First-principles data

At the HSE03 level, U2Hf (space group P6/mmm) shows a calculated band gap of 0.00 eV. According to DFT-HSE06, Hf6GaN (space group R-3) has a calculated band gap of 0.00 eV. According to DFT-HSE06, Pb2CdS3 (space group I4/mmm) (+1% biaxial strain in the (110) plane) has a calculated band gap of 0.91 eV. According to HSE12s+SOC, Pd₅Ti₃ (space group P4/mmm, No. 123) (at a pressure of 20 GPa) has a calculated band gap of 0.00 eV. According to HSE12s, Ba2TiGeO6 (space group P4/mmm) (on the lattice of Ba2ZrGeO6) has a calculated band gap of 3.13 eV. At the BLYP level, MoZnN₂ (space group P6₃mc, No. 186) shows a calculated band gap of 0.00 eV. According to DFT-r2SCAN, VLaO₄ (space group I4₁/a, No. 88) has a calculated band gap of 3.47 eV. In experiments on VLaO4 (monoclinic monazite, P21/c), the band gap is 3.4 eV (powder, 300 K, diffuse reflectance). According to DFT-HSE06, Pd₂TiO₆ (space group P-31m, No. 162) has a calculated band gap of 2.19 eV. At the DFT-PBEsol level, Ni₃Pt (space group I4/mmm, No. 139) (spin-restricted) shows a calculated band gap of 0.00 eV. According to DFT-HSE06, AlSe (space group Pnnm, No. 58) has a calculated band gap of 2.32 eV. According to M06-HF, Zr2SnSSe5 (space group Cm) has a calculated band gap of 4.98 eV. According to BEEF-vdW, AlOsO₄ (space group P2₁/c, No. 14) has a calculated band gap of 0.00 eV. At the DFT-r2SCAN level, SnGa₃Zn₄Sr₂ (space group P-4m2, No. 115) (at a pressure of 2 GPa) shows a calculated band gap of 0.00 eV. According to SCAN+rVV10, YSc₃N₂ (space group P6₃/mmc, No. 194) (+2.4% (0001) biaxial strain) has a calculated band gap of 0.00 eV. According to PBEsol0, GaSeBr7 (space group Pc) (+2% uniaxial strain along [100]) has a calculated band gap of 3.81 eV. At the DD-r2SCANH level, In₂STe₂ (space group Imm2, No. 44) shows a calculated band gap of 2.03 eV. According to DFT-r2SCAN, La6PAs5 (space group C2/m) (remark: doubtful: the gap is so narrow that the bands may be crossed or inverted) has a calculated band gap of 0.07 eV. At the ωB97X level, AgCuB₂Se₄ (space group I-4, No. 82) (+1% (001) biaxial strain) shows a calculated band gap of 6.99 eV. According to TM, IrRuNb₂O₈ (space group Imm2, No. 44) (+1.5% (001) biaxial strain) has a calculated band gap of 0.00 eV. At the DFT-PBEsol level, Sn₂Co₂Au (space group Pmma, No. 51) shows a calculated band gap of 0.00 eV. At the GW (G0W0@HSE06) level, NbLi₃O₈ (space group I-42m, No. 121) shows a calculated band gap of 6.21 eV. According to rSCAN, CoMoTaTi (space group F-43m, No. 216) has a calculated band gap of 0.00 eV. According to r2SCAN+rVV10, Sn₄Ni₃ (space group C2/m, No. 12) (-3.6% [100] uniaxial strain) has a calculated band gap of 0.00 eV. Measurements on unstrained Sn4Ni3 (C2/m) find a band gap of 0 eV (metallic, no gap). At the GAM level, C3Se8 (space group P-1) shows a calculated band gap of 1.18 eV. At the r2SCAN+SOC level, ordered Sc₄Pt₂CuZn₀.₅Cd₀.₅ (space group P2/m, No. 10) (-0.8% (001) biaxial strain) shows a calculated band gap of 0.00 eV. According to DFT-r2SCAN, CsGeBr₃ (space group P4/mmm, No. 123) has a calculated band gap of 0.71 eV. According to rev-vdW-DF2, ordered Ba₀.₅Sr₀.₅Bi₂O₄ (space group Cm, No. 8) has a calculated band gap of 2.50 eV. At the DFT-r2SCAN level, TiPbSr₂O₆ (space group P4mm, No. 99) shows a calculated band gap of 1.29 eV. According to HISS+SOC, AuCoO2 (space group P63/mmc) (-2.25% uniaxial strain along [0001]) has a calculated band gap of 1.66 eV. According to TPSS, SnPbMg₂Se₄ (space group P2/m, No. 10) (constrained to the Mg₂PbSnS₄ lattice) (remark: doubtful: the gap is so narrow that the bands may be crossed or inverted) has a calculated band gap of 0.05 eV. According to TASK, WMoSrS₆ (space group C2/m, No. 12) has a calculated band gap of 0.67 eV. According to HSE06+D3(BJ), ordered Nb₀.₅Ta₀.₅S₁.₇₅Te₀.₂₅ (space group Pm, No. 6) (constrained to the Nb₂Re₂S₇Te lattice) has a calculated band gap of 0.00 eV.